Simulation summary

Cs₂Mg₂O₁₂PtSb₂Ti [P2] by r²SCAN -> bulk modulus B0 73 GPa
Mg₂Se₃Sn [C2/c], Hᵢ by r²SCAN, against HSE06's band edges -> EC − ED 0.98 eV, acceptor CTL w.r.t. VBM 0.18 eV, deepest defect level measured from the nearest band edge 0.18 eV, H⁺ interstitial formation energy at the valence band edge 1.92 eV
ordered Ga₀.₅Al₀.₅IrTe₄ [P2] by r²SCAN+D4 -> enthalpy of formation -0.3 eV/atom
BaBi₂Ga₆Rh₈ [P4/mmm] by r²SCAN -> mean atomic volume 17 Å^3/atom
BiGe7O15F [P1] by HSE06 -> net spin moment 0.0 μB/atom
9R-CSi [R3m] by GW (G0W0 from r²SCAN) -> calculated band gap Eg 3.5 eV [measured: CSi (6H, P63mc): band gap = 3.0 eV (300 K, indirect)]
La₂Mg₂O₁₂SbSr₂Ta(101̄4) surface [R3] by r²SCAN (remark: may be polar) -> surface formation energy 1.4 J m⁻²
wurtzite BeS by r²SCAN+rVV10 -> mass per unit volume 2.37 g/cc, ΔE vs. competing phases 8 meV atom⁻¹, E_coh 4.71 eV/atom [measured: BeS (F-43m): cohesive energy = 4.33 eV per atom; BeS (cubic, F-43m): density = 2.36 g/cm³ (298 K)]
Bi₇Lu₄PbTe₁₈ [P3̄m1] by r²SCAN+rVV10 -> shear modulus 14 GPa, elastic modulus (E) 37 GPa
F₂O₄Zn₅(100) surface [Pnnm], terminated at a different atomic plane by r²SCAN -> surface formation energy 0.9 J m⁻²
Ca₂ScSi₂ [P4/mbm] by r²SCAN -> mean atomic volume 24 Å^3/atom
Al₆Mg₁₁O₃₂Ti₆ [R3̄m] by r²SCANh -> calculated band gap Eg 4.5 eV
BeCa₇Mn₈O₄₈Te₈ [P1] by r²SCAN+U -> mean atomic volume 12 Å^3/atom
LuNi3Cu2 [R3m], slab: large by r²SCAN -> meta-GGA (r2SCAN) adsorption energy for *H -0.88 eV
Gd2O5 [C2/m] by HSE06 -> calculated band gap Eg 2.4 eV
AlMn₂W [Fm3̄m] by r²SCAN -> mass per unit volume 9.34 g/cc, ΔE vs. competing phases 93 meV atom⁻¹, E_coh 4.58 eV/atom, N(EF) 0.38 per eV per atom
α-CoO₆V₂(201) surface by r²SCAN+U+rVV10 -> surface formation energy 0.8 J m⁻²
NaCrTiO4 [Pmmn], element: Na, temperature: 600, vacancies: 2 by PET-OMat corrected by r²SCAN, by classical dynamics -> log₁₀ D*(Na) (value or upper bound, 600 K, 2% Na vacancies, MD with a DFT-corrected MLIP) -5.02 cm²/s, log Na-ion conductivity (or upper bound) at 600 K with 2% Na vacancies -0.18 log₁₀ of S/cm, Arrhenius activation energy of sodium diffusivity with 2% of sodium sites unoccupied from MD simulations using a DFT-corrected machine-learning potential 0.19 eV
Ag₃O₄V [P4̄3n] by r²SCAN+U -> mean atomic volume 14 Å^3/atom [measured: Ag3O4V (C2/c): volume = 14.58 Å³/atom (100 K, diffraction)]
CaCl₄Mg(101) surface [P2/m] by r²SCAN+rVV10 -> surface formation energy 0.4 J m⁻²
Se₅Sn [C2/m] by r²SCAN+rVV10 -> calculated smallest direct band-gap energy Eg,dir 0.96 eV
Ba₈Ca₃HgO₂₄Se₄(100) surface [Pm3̄m] by r²SCAN -> surface formation energy 0.9 J m⁻²
MgNb₂O₁₀Pb₂ [P4₂/mnm] by HSE06 -> calculated band gap Eg 3.0 eV
AsTa₂ [P4/nmm] by r²SCAN -> enthalpy of formation -0.4 eV/atom
BaN₆Sr₄TiZn₂ [P4/nmm] by r²SCAN -> bulk modulus B0 83 GPa
HfTi2N3 [I4/mmm], (110) surface by r²SCAN -> surface formation energy 1.5 J m⁻²
Bi₂Te₃ [R3̄m] by r²SCAN+rVV10 -> mass per unit volume 6.98 g/cc, ΔE vs. competing phases 28 meV atom⁻¹, E_coh 2.76 eV/atom [measured: density = 7.5 g/cm³ (solid at its melting point), cohesive energy = 2.34 eV per atom (heats of formation)]
F₄O₄Sn₃ [Pbcn] by r²SCAN+rVV10 -> calculated smallest direct band-gap energy Eg,dir 2.73 eV
Ti3NbC4 [Pm-3m] by r²SCAN -> bulk modulus B0 278 GPa
ordered CdSe₀.₇₅S₀.₂₅ [P4̄3m] by HSE06 -> calculated band gap Eg 1.6 eV
RhSbZn [R3̄m] by r²SCAN+rVV10 -> mean atomic volume 18 Å^3/atom
CTi₃Zn [Pm3̄m] by r²SCAN -> ⟨γ⟩_Wulff 2.26 J m⁻², percentage area of the main crystallographic form in the equilibrium habit 66 %, flatness of the equilibrium crystal shape 1, elongation of the Wulff shape 1, Wulff crystal sphericity 0.91, E_f of a 5 nm nanoparticle -0.300 eV/atom